Computed values

- Bi2AlS4I (space group C2/m), +2% biaxial strain in the (001) plane: SOGGA11-X computed band gap 3.88 eV
- LiPrS2 (space group R-3m): MACE-MPA-0 (machine-learned potential) bulk modulus 43 GPa
- Zn2SSe (space group R3m): GLLB-SC computed band gap 2.62 eV
- Pd2B (space group P6_3/mmc): r2SCAN-L density of states within about 0.2 eV of the Fermi level 0.505 states/eV per atom
- CrFe2Al (space group F-43m): PBEsol+DMFT largest lasting moment of a d shell in the paramagnet 2.200 μB, largest instantaneous moment of a d shell 2.715 μB
- Ag8Ni (space group I4/mmm), (001)-plane biaxial strain: +3%: EAM (force field) volume 16.8 Å³/atom
- CuCd2AlTe4 (space group I-42m): MACE-MPA-0+D3(BJ) (machine-learned potential) elastic constant C44 21.06 GPa, Poisson's ratio (Hill average) 0.359, longitudinal speed of sound in a polycrystal 3.460 km/s, transverse speed of sound in a polycrystal 1.621 km/s, elastic Debye temperature 173.0 K
- W2Mo2SeTe7 (space group P3m1), uniaxial strain ∥ [1-100]: +2%: hybrid DFT (HSE06) computed smallest direct gap 0.743 eV, hole mass (harmonic mean over directions) 1.188 m_e
- In5GaNAs5 (space group Cm), under 2 GPa: DFT (r2SCAN) volume 24.3 Å³/atom
- HfZrTi6Mn4 (space group I4/mmm), at 20 GPa: DFT (r2SCAN) lattice constant a 4.127 Å, lattice constant c 19.27 Å, density 7.862 g/cm³, mean distance to the nearest neighbour 2.534 Å, shortest distance from Mn to its first shell of neighbours 2.442 Å, longest distance from Mn to its first shell of neighbours 2.534 Å
- InGa2Al3P6 (space group P3m1): GFN1-xTB (tight binding) bulk modulus 71 GPa
- NbW2S3Te3 (space group Cm): r2SCAN+D3(BJ) density of states within about 0.2 eV of the Fermi level 0.371 states/eV per atom
- CoNiInSb (space group Pmma): PBEsol+SOC density of states within about 0.2 eV of the Fermi level 0.749 states/eV per atom, largest spin moment on one atom 0.714 μB, largest orbital moment on one atom, in size 0.056 μB
- Ba3As2S8 (space group P-3m1): DFT-PBEsol (remark: without LO-TO splitting) highest zone-center phonon frequency 450 cm-1
- Cd5SSeTe3 (space group Cm), (001) in-plane biaxial strain of +4.5%, no out-of-plane cell relaxation: hybrid DFT (HSE06) (remark: doubtful: two programs disagree under PBEsol) energy relative to the unstrained cell 33.32 meV/atom
- Hf2V3Co (space group R-3m): DFT (r2SCAN) density of states within about 0.2 eV of the Fermi level 0.644 states/eV per atom
- C2H6N10S2 (space group P-1), under 3 GPa: PET-OMat-S+D3(BJ) (machine-learned potential) volume 9.3 Å³/atom
- KHgH3 (space group Pm-3m): hybrid DFT (HSE06) volume 13.7 Å³/atom
- ZrSiC2 (space group P-4m2): DFT-PBEsol lowest optical phonon at the zone centre (negative if imaginary) 219.0 cm⁻¹
- silver phosphate (space group P-43m): MACE-MPA-0 (machine-learned potential) volume 15.0 Å³/atom; vs lab value: Ag3PO4 (P-43n): volume 13.68 Å³/atom (diffraction)
- Mo4AlSn (space group I422): MACE-MPA-0 (machine-learned potential) volume 16.4 Å³/atom
- roquesite (copper indium sulfide), uniaxial strain ∥ [100]: +3%, transverse dimensions constant: DFT-PBEsol reflectance at 589 nm 29.00 %, refractive index at 589 nm 2.887, extinction coefficient at 589 nm 1.075, refractive index at 193 nm 2.165, extinction coefficient at 193 nm 1.795; vs lab value: unstrained CuInS2 (chalcopyrite, I-42d): refractive index 2.6
- PdCu4Sn (space group F-43m): MACE-MPA-0 (machine-learned potential) formation energy -0.07 eV/atom
- Ba10N4SeS3 (space group P1): hybrid DFT (HSE06) elastic Debye temperature 182.4 K
- Sc2Fe2Zn (space group Immm): PET-OMat-S (machine-learned potential) bulk modulus 93 GPa
- Pb3GeSe4 (space group I4/mmm): hybrid DFT (HSE06) computed band gap 0.51 eV
- Rb2NaMnH6 (space group P-3m1): SevenNet-0 (machine-learned potential) volume 18.1 Å³/atom
- Sc4SnBiTe2 (space group P2/m): DFT-PBEsol volume 25.0 Å³/atom
- MgGa2S2Se2 (space group P1): LC-ωPBE bulk modulus 44 GPa
- Rb2Au6SnGe (space group R3m): DFT (r2SCAN) onset of strong absorption (10 per μm) 0.912 eV, reflectance at 589 nm 43.87 %, refractive index at 589 nm 2.900, extinction coefficient at 589 nm 2.336, extinction coefficient at 193 nm 1.416
- Pt5Ni2 (space group I4/mmm), uniaxial strain ∥ [110]: +1.5%: hybrid DFT (HSE06) (remark: doubtful: the cells may be in different spin or electronic states, so their differences needn't come from the stated change) density of states within about 0.2 eV of the Fermi level 0.543 states/eV per atom, spin polarisation near the Fermi level -45.68 %, largest spin moment on one atom 1.089 μB, energy relative to the unstrained cell -3.116 meV/atom, uniaxial stress, positive in tension 0.423 GPa
- Sc4CuO7 (space group C2/m): DFT (r2SCAN) formation energy -3.17 eV/atom